Simulation summary

Formula & Symmetry & System & Method & Remark & Highest phonon wavenumber at q = 0 (without LO–TO splitting) [cm⁻¹] & experiment \\
\hline
RhScBr6 & C2 & on the lattice of RhAlBr6 & rVV10 & without LO-TO splitting & 262 & - \\
Hg4CdS3Te2 & #160 & - & N12 & without LO-TO splitting & 267 & - \\
ordered Hg0.5Mg0.5Se & #26 & +1.2% biaxial strain in the (001) plane & PET-OMAD-S+D3(BJ) (machine-learned potential) & without LO-TO splitting & 289 & - \\
Ge7C & Amm2 & - & HSE12 & without LO-TO splitting & 568 & - \\
ordered Sn0.5Si0.5O2 & #88 & - & PBEsol & without LO-TO splitting & 886 & - \\
BaCu4As2 (barium copper arsenide) & #65 & - & r2SCAN & without LO-TO splitting & 248 & - \\
NaRhBr6 (sodium rhodium bromide) & #148 & - & WC & without LO-TO splitting & 239 & - \\
SnCu2BaS2Se2 & #5 & - & PET-OMAD-S (machine-learned potential) & without LO-TO splitting & 342 & - \\
Ba2SbBr & #123 & - & MACE-MPA-0 (machine-learned potential) & without LO-TO splitting & 111 & - \\
MgLu2SnO6 (magnesium lutetium tin oxide) & #148 & - & LDA & without LO-TO splitting & 664 & - \\
Pt-Cd compound Pt5Cd & #123 & - & vdW-DF-C09 & without LO-TO splitting & 192 & - \\
Ba4Hf3O10 (barium hafnium oxide) & #139 & +2.25% shear strain between [100] and [001] & HSE06 & without LO-TO splitting & 713 & - \\
Ir-Cu-Al compound Ir4CuAl3 & #123 & - & MACE-MPA-0 (machine-learned potential) & without LO-TO splitting & 388 & - \\
γ-H4NBr & P4/nmm & -0.75% uniaxial strain along [100] & HSE06+D3 & without LO-TO splitting & 3297 & unstrained H4NBr (phase II, disordered cubic (CsCl type), P-43m): highest zone-centre phonon = 3135 cm⁻¹ (single crystal, 300 K, F2 N-H stretch (nu3), highest Raman-active fundamental, Raman scattering) \\
SnZnLi2Se2Te2 & #5 & on the lattice of Li2CdSnSe2Te2 & PBEsol & without LO-TO splitting & 331 & - \\
ordered MgSe0.25Te0.75 & #160 & - & r2SCAN & without LO-TO splitting & 307 & - \\
PdGe2TeS4Se & P1 & on the lattice of PdPt2TeS4Se & rVV10 & without LO-TO splitting & 279 & - \\
LuScB2O6 & R-3 & +0.5% uniaxial strain along [0001] & PET-OMat-S (machine-learned potential) & without LO-TO splitting & 1199 & - \\
LiCu3TiSe4 & P-43m & - & PBEsol & without LO-TO splitting & 351 & - \\
Ti-Ta-W-Al compound TiTaWAl & #216 & - & PET-OMAD-S (machine-learned potential) & without LO-TO splitting & 328 & - \\
Sc2GaBP4 & #6 & - & PET-OMat-S (machine-learned potential) & without LO-TO splitting & 599 & - \\
tin(IV) sulfide & #166 & +0.8% biaxial strain in the (0001) plane & r²SCAN+D3(BJ) & without LO-TO splitting & 356 & unstrained SnS2 (P-3m1): highest zone-centre phonon = 339 cm⁻¹ (single crystal, room-temperature far-infrared reflectivity) \\
Pt6CdAg3 & Pm & +2.25% biaxial strain in the (010) plane & PET-OMAD-S (machine-learned potential) & without LO-TO splitting & 199 & - \\
BaSeBr & #71 & - & PBEsol & without LO-TO splitting & 272 & - \\
HgCdSTe & #160 & -3.6% biaxial strain in the (10-10) plane, other dimensions held & PBEsol & without LO-TO splitting & 303 & - \\
zirconium germanate & #119 & - & r2SCAN & without LO-TO splitting & 730 & ZrGeO4 (I41/a): highest zone-centre phonon = 802 cm⁻¹ (powder, Raman spectroscopy) \\
Fr2Li3I2Br3 & C2/m & - & PBEsol & without LO-TO splitting & 339 & - \\
VRu2Si (vanadium ruthenium silicide) & #225 & at 10 GPa & HSE06 & not the ground state; without LO-TO splitting & 320 & - \\
La2S2Te & #164 & - & r2SCAN & without LO-TO splitting & 248 & - \\
CdSiP2 & I-42d & +1.2% uniaxial strain along [110] & PBEsol & without LO-TO splitting & 473 & - \\
CsAcSe2 & P63/mmc & - & r2SCAN & without LO-TO splitting & 167 & - \\
Hf-Sc-Zn compound HfScZn2 & #225 & - & PET-OMAD-S (machine-learned potential) & without LO-TO splitting & 231 & - \\